Calculated properties

| Crystal | Space group | measured | Functional | c12 [GPa] | c13 [GPa] | c33 [GPa] | c44 [GPa] | Largest on-site spin moment [Bohr magnetons] | VRH Poisson's ratio |
|---|---|---|---|---|---|---|---|---|---|
| FePt3 | R-3m | FePt3 (Pm-3m): ordered moment = 3.3 μB (for Fe, neutron diffraction) | r2SCAN meta-GGA | 169.6 | 174.6 | 361.9 | 54.31 | 3.291 | 0.354 |